DFT-PBE run on Ga2Ni3MnV2 [No. 224] finished: largest spin moment on one atom = 0.000 μB
DFT-PBEsol run on beta-cobalt metal, without spin polarization (remark: doubtful) finished: energy relative to the ferromagnetic start = 175.8 meV per Co atom
LDA (VWN) run on SnVSe4 [No. 164] finished: spin polarisation near the Fermi level = 62.73 %, largest spin moment on one atom = 1.169 μB
DFT-PBEsol run on half-Heusler zirconium nickel stannide [No. 216] finished: volume = 18.6 Å³/atom [measured: volume = 18.91 Å³/atom (diffraction)]